[r²SCAN] Zn2SiO4 (I-42d): shear modulus = 46 GPa, Young modulus = 126.2 GPa
[r²SCAN] Co7ZnN2 (Fm-3m), (311) surface: surface energy = 2.09 J m-2
[HSE06+D3] InSb₃S₆ (Cmc2₁): heat of formation = -0.30 eV per atom
[r²SCAN+U] quadruple perovskite NdCu₃Fe₄O₁₂: shear modulus = 103 GPa, Young modulus = 266 GPa
[r²SCAN] calcium-ferrite-type CaCr₂O₄(100) surface: surface energy = 1.74 J m-2
[HSE06, with r²SCAN's spin-orbit correction] PbGeS3 (P21/c): calculated absorber energy bandgap (Eg) in the photodiode = 2.65 eV
[r²SCAN+U] NaV₂O₄ (Pmmn): lowest optical phonon frequency = -48 cm^-1
[Boltzmann equation in r²SCAN] KIrSe₂ (R3̄m), temperature: 300: average lattice thermal conductivity at 300 K (r2SCAN) = 6.38 W/(m·K), κ_lat along the lowest-conductivity axis (T = 300 K, BTE, r²SCAN) = 2.16 W/(m·K), anisotropy factor κ_lat(max)/κ_lat(min) at T = 300 K from the BTE with the r2SCAN meta-GGA = 3.93, ⟨Γ/ω⟩ (phonon BTE, r2SCAN, 300 K) = 1.06 %, fractional contribution of intermode tunnelling to κph at T = 300 K from the phonon Boltzmann equation in r2SCAN = 1.15 %
[HSE] CaNb4O10 (P1), temperature: 300: phonon thermal conductivity along c at 300 K from Boltzmann transport calculations with the HSE06 hybrid functional = 2.92 W/(m·K)
[r²SCAN] Sc₃AuO(211) surface (Imma): surface energy = 1.69 J m-2
[Boltzmann equation in the hybrid HSE06] magnesium zirconate (MgZrO₃) (R3c): coherence fraction κC/κL at 300 K (HSE06, BTE) = 3.72 %, anisotropy factor κ_lat(max)/κ_lat(min) at T = 300 K from the BTE with the HSE06 hybrid functional = 1.12, min. principal κL (300 K, BTE, HSE06) = 9.89 W/(m·K), mean relative phonon linewidth at 300 K (HSE06) = 1.6 %, orientationally averaged κph at T = 300 K from the BTE with HSE06 force constants = 10.30 W/(m·K)
[HSE] Cd4BeS5 (I-4): calculated min. direct gap = 2.60 eV
[HSE06+D3] In2PbTe (I-42d): net magnetization = 0.00 μB per atom
[r²SCAN] Al₅Te₄Se₄ (F4̄3m): TDDFT absorption depth at 30.4 nm = 162.8 nm, TDDFT absorption depth at 58.4 nm = 37.5 nm, R(30.4 nm) from TDDFT = 0.08 %, R(58.4 nm) from TDDFT = 4.7 %
[r²SCAN+rVV10] silver sulfite (Ag₂SO₃) (P2₁/c): net magnetization = 0.00 μB per atom
[TASK] K₅Na₃Ta₅Nb₃O₂₄ (P1): calculated min. direct gap minus Eg (TASK mGGA) = 0.00 eV
[GGA-PBEsol] Pr₃SbTe₂ (Immm), wavelength: 633, thickness: 10: CIELAB a* − b* = 1.8
[r²SCAN] MgHgSi₂P₄ (I4̄): V/N = 20.9 Å³ per atom
[Meep, on r²SCAN] Fe5Al6 (I4/mmm): 193 nm extinction ratio as a wire-grid polarizer = 24.1 dB, wire-grid transmission for the passed polarisation at 193 nm = 33 %
[r²SCAN] CsGdS₄ (P4/nbm): crystal density = 4.43 g/cm3, formation energy with respect to competing phases = 10 meV atom⁻¹, cohesive energy of the solid = 4.17 eV per atom
[r²SCAN] Mg₂CdZnSe₄ (I4̄): shear modulus = 19 GPa, Young modulus = 51 GPa
[r²SCAN with independent particles and HSE06's gap, at 589 nm] Zn2Te3O8 (C2/c), gap: HSE06, wavelength: 589, thickness: 500: refractive index at 589 nm (for photon energies below the direct gap) = 2.03, optical birefringence at λ = 589 nm (provided ħω is below the direct bandgap) = 0.152
[DD-r²SCANH with spin-orbit coupling] CuScS₂ (P3m1): calculated Eg = 1.77 eV [experimental value: band gap 1.8 eV (optical absorption)]
[r²SCAN] SrMg₂Ga₂N₄ (Cm) (remark: without LO-TO splitting): top zone-centre optical mode = 724 cm^-1
[HSE] ZnSn(BO₃)₂ (R3̄): calculated Eg = 5.17 eV
[r²SCAN] TiVB3 (Cmcm), (010) surface: electron work function = 3.84 eV
[derived from displacements and Berry phases for the dielectric response (r²SCAN+U+rVV10)] alpha-gadolinium molybdate: frequency of the softest polar mode = 105 cm^-1
[HSE] delafossite CuFeO2 (R-3m): V/N = 11.4 Å³ per atom [experimental value: volume 11.41 Å³/atom (diffraction)]
[r²SCAN+rVV10] HgBeS₂ (I4̄2d): net magnetization = 0.00 μB per atom
[r²SCAN] Na₃HgF₇ (P1): calculated Eg = 0.45 eV
[r²SCAN+rVV10] Ge4Se3S (P-1): net magnetization = 0.00 μB per atom
[r²SCAN+U] La₂NiTiO₆ (P2₁/c): MFP above which phonons contribute half of κL at 300 K from the Boltzmann transport equation with r²SCAN+U = 74.3 nm, 4-phonon to total scattering rate ratio τ_4ph⁻¹/τ_tot⁻¹ for heat-carrying modes (phonon BTE, r2SCAN+U, 300 K) = 5.0 %